| compound | symmetry | system | theory | remark | result | expt. |
|---|---|---|---|---|---|---|
| NbMoS2Se2 | Imm2 | - | r²SCAN+rVV10 | - | enthalpy of formation -1.0 eV/atom | - |
| RbCl | R3m | S_Cl (site 2 of 2), 1 out of 14 | hybrid DFT (HSE06) | - | calculated maximum bandgap in the neighbourhood of the Fermi energy 2.722 eV; calculated highest occupied to lowest unoccupied eigenvalue gap 2.018 eV; net spin magnetic moment per cell 1 μ_B | undoped RbCl (rocksalt, Fm-3m): band gap 8.2 eV (80 K, direct, Γ15(3/2)-Γ1 interband threshold, optical absorption) |
| SiP | R-3m | sheet, 2 layers thick | r²SCAN+D3(BJ) | - | EA 4.2 eV | - |
| ZrSe2(100) | Pca21 | d_slab = 13.3 Å | HSE06@PBE | - | E_vac − E_VBM 4.6 eV | ZrSe2 (P-3m1): ionisation energy 6.12 eV (single crystal, (001) face, photoemission) |
| ordered WS0.5Te1.5 | P-3m1 | - | DFT (LDA) | doubtful: it includes the strain energy of another functional's geometry | enthalpy of formation -0.3 eV/atom | - |
| In2GaAlSe6 | C2/c | - | MACE-MPA-0 (machine-learned potential) | - | enthalpy of formation -0.6 eV/atom | - |
| wurtzite MgTe | - | Y_Mg, 1 out of 24 | DFT (r2SCAN) | - | substitution energy E_sub 0.8 eV | - |
| Sc4ZrAg3 | P4/mmm | Pt_Ag (14-fold site), 1 out of 12 | r²SCAN+SOC | - | DOS near EF (about ±0.4 eV) 0.960 states/eV per atom | - |
| MnAgAl2 | P4/mmm | neutral Mn_Ag, vs. pure elements, 32 atoms/cell | hybrid DFT (HSE06) | doubtful: it includes the strain energy of another functional's geometry | E_form 0.1 eV | - |
| YSc5InN7 | Cm | neutral v_Sc (site 4 of 5), vs. pure elements, 28 atoms/cell | MACE-MPA-0 (machine-learned potential) | - | E_form 7.8 eV | - |
| Sc6SeS5(010) | C2/m | d_slab = 11.0 Å | SevenNet-l3i5 (machine-learned potential) | - | surface energy γ 1.0 J m⁻² | - |
| scheelite LuNbO4(001) | - | d_slab = 8.1 Å | HISS | - | EA 3.0 eV | - |